Simulation summary

Al2GaN3 in P6_3mc, at 8 GPa
functional: DFT-HSE06
calculated direct band gap: 4.881 eV
measured: Al2GaN3 (alloy, P63mc): band gap = 4.87 eV (film, optical transmittance and reflectance)

AsBa4BrSe2 in P2/m, on the lattice of Ba4AsSe2Cl
functional: DFT (LDA)
calculated direct band gap: 0.302 eV

Cd2MgO3 in P3m1
functional: r2SCAN0
calculated direct band gap: 2.527 eV

Cd3HgTe4 in R3m, at 2 GPa
functional: LDA (VWN)
remark: doubtful: the gap is so narrow that the bands may be crossed or inverted
calculated direct band gap: 0.032 eV
measured: Cd0.75Hg0.25Te (alloy, F-43m): optical gap = 1.03 eV (film, electrodeposited, annealed at 300 C, optical absorption)

AsF8MgO2V in Cm
functional: BEEF-vdW
calculated direct band gap: 2.065 eV

F2HK3 in P-3m1
functional: MS0
calculated direct band gap: 5.172 eV

AlIn3P2Sb2 in Pmm2, on the lattice of In3AlP2As2
functional: HSE12s
calculated direct band gap: 1.131 eV

B2PAs in I-42d, +1.6% biaxial strain in the (100) plane, other dimensions held
functional: PBE0-1/3
calculated direct band gap: 3.240 eV

α-trisilicon tetranitride, +4.5% shear strain between [0001] and [11-20]
functional: evGW@r2SCAN
calculated direct band gap: 6.804 eV
measured: unstrained Si3N4 (P31c): optical gap = 5.6 eV (powder, diffuse reflectance edge)

BaFPt in R-3m
functional: DFT-HSE06
calculated direct band gap: 1.587 eV

GeSe6SiZn2 in R3, +1.5% uniaxial strain along [0001]
functional: HSE06+D3(BJ)
calculated direct band gap: 1.143 eV
strain-induced change in total energy: 0.639 meV per atom
σ (uniaxial, tension positive): 0.619 GPa

tetrachloroplumbane (PbCl4) in C2/c, at 3 GPa
functional: B3PW91
calculated direct band gap: 2.951 eV

SrOBr in C2/m, at 3 GPa
functional: HSE06+D3
calculated direct band gap: 4.804 eV

hafnium(IV) oxide (HfO2) in P4_2/nmc, at 7.5 GPa
functional: vdW-DF3-opt1
calculated direct band gap: 4.745 eV
measured: HfO2 (monoclinic, P21/c) at ambient pressure: smallest direct gap = 5.61 eV (powder, 300 K, diffuse reflectance)

InPS3Se in P1
functional: evGW@r2SCAN
calculated direct band gap: 4.042 eV

RbScSe2 in P-3m1, on the lattice of KScSe2
functional: DFT-HSE06
calculated direct band gap: 2.823 eV

BiGeTe3 in R-3, +4.5% uniaxial strain along [1-100]
functional: r2SCAN+D3(BJ)
calculated direct band gap: 0.470 eV

Ag2Cl6PbSr in R-3, at 4.5 GPa
functional: DFT-HSE06
calculated direct band gap: 4.711 eV

GaO3Si in P-31m
functional: DFT-PBEsol
calculated direct band gap: 3.752 eV

Mg3S2Se in Immm
functional: r2SCAN+D3(BJ)
calculated direct band gap: 3.022 eV

HfPt2S2Se4 in C2/m
functional: r2SCAN+SOC
calculated direct band gap: 1.253 eV

AlCdN3Si in P2_1, +1.5% biaxial strain in the (100) plane
functional: DFT-r2SCAN
calculated direct band gap: 3.153 eV

CuAu-ordered copper aluminum selenide in P-4m2, -1.6% uniaxial strain along [110]
functional: r2SCAN+D3(BJ)
calculated direct band gap: 1.590 eV
measured: unstrained CuAlSe2 (chalcopyrite, I-42d): band gap = 2.67 eV

AgAuCa2Te6Y2 in Amm2, +2% biaxial strain in the (001) plane
functional: DFT (LDA)
calculated direct band gap: 0.890 eV